DFT results

Formula	Symmetry	Case	Functional	Volume [Å³ per atom]	measured
ordered ZnTe0.25Se0.75	R3m	-	optB88-vdW	24.7	-
8H-SiC	-	-1.5% biaxial strain in the (0001) plane	GGA-PBE	10.3	unstrained SiC (8-layer polytype, P63mc): volume 10.34 Å³/atom (diffraction)